Zn3Ga2Se6 in #5 | HSE | calculated energy gap: 2.13 eV
Ca6TiO8 in #225 | r²SCAN+rVV10 | modulus of elasticity in shear: 80 GPa | modulus of elasticity: 195 GPa
CdGaSbTe in #160, (11-20) face | r²SCAN | surface energy γ: 0.36 J m⁻²
MgNiGe2O6 in #146, temperature: 300, grain: 50 | r²SCAN | τ_4ph⁻¹/τ_tot⁻¹ for heat-carrying modes (r2SCAN-BTE, T = 300 K): 2.7 % | phonon mean free path at 50% cumulative lattice thermal conductivity at room temperature (BTE, r2SCAN): 72.5 nm | bulk-normalised phonon thermal conductivity κph/κph,bulk at grain size d = 50 nm and T = 300 K (r2SCAN): 42.4 %
TcIn in #139 | anisotropic Eliashberg theory in r²SCAN | anisotropic Eliashberg Tc with the r2SCAN functional (incl. SOC correction, if any): 0.0 K
vanadium aluminium carbide MAX phase | r²SCAN, quasi-harmonic to first order | average linear CTE at room temperature (r2SCAN): 6.9 ×10⁻⁶ K⁻¹ | r²SCAN mean coefficient of linear thermal expansion (CLTE) between 300 and 1000 K: 8.4 ×10⁻⁶ K⁻¹ | r2SCAN-calculated mean Grüneisen constant at room temperature: 1.39 | r2SCAN thermal pressure coefficient at room temperature: 3.75 MPa/K; vs experiment: linear thermal expansion coefficient 9.4 10⁻⁶/K (211 MAX phase, polycrystal, dilatometry)
Ag2GaTe3 in Cc | Boltzmann equation in r²SCAN+rVV10 | r2SCAN BTE mode-averaged phonon linewidth normalized by frequency at room temperature: 3.30 %
In6WO12 in #148 | DD-r²SCANH with spin-orbit coupling | calculated energy gap: 4.50 eV
Pb3(BO3)2 in C2/m | r²SCAN with independent particles and HSE06's gap, at 589 nm | optical birefringence at λ = 589 nm (provided ħω is below the direct bandgap): 0.137 | real part of the refractive index at 589 nm (provided the direct gap exceeds the photon energy): 2.07
rhombohedral BiFeO3 in R3c | HSE | V/N: 12.6 A^3/atom; vs experiment: volume 12.36 Å³/atom (296 K, diffraction)
FeVMoO7 in #2 | r²SCAN+U | mean free path at which the normalized cumulative κph reaches 0.5 at room temperature in r²SCAN+U BTE calculations: 1.8 nm | r2SCAN+U BTE 4ph share of heat-carrying phonon scattering at room temperature: 35.2 %
Fe2CoGa in #216, (210) face | r²SCAN | vacuum work function: 4.33 eV
BiInTe2 in #166 | Boltzmann equation in the hybrid HSE06 (remark: without scattering by electrons) | ratio of maximum to minimum directional lattice thermal conductivity at room temperature from the Boltzmann transport equation with HSE06: 1.40 | κL along the lowest-κ direction at room temperature (HSE06, BTE): 0.75 W/(m K) | κl,avg (HSE06, T = 300 K): 0.948 W/(m K)
La4GeSe3 in #139 | r²SCAN | incompressibility: 68 GPa
TaV2C in #129 | r²SCAN | ΔHf: -0.42 eV per atom
GdHfB4 in #191, (0001) face | r²SCAN | vacuum work function: 3.25 eV